{"formula": "ferroelectric LiNbO3", "sg": "R3c", "case": "+2.4% biaxial strain in the (10-10) plane", "xc": "r2SCAN meta-GGA", "calculated band-gap energy [eV]": 3.74, "experiment": "unstrained LiNbO3 (R3c): band gap 3.97 eV (optical absorption edge)"}
{"formula": "monoclinic YScSi2O7", "sg": "C2, no. 5", "case": "+2.4% biaxial strain in the (001) plane", "xc": "r2SCAN+D3(BJ)-ATM", "calculated band-gap energy [eV]": 5.08}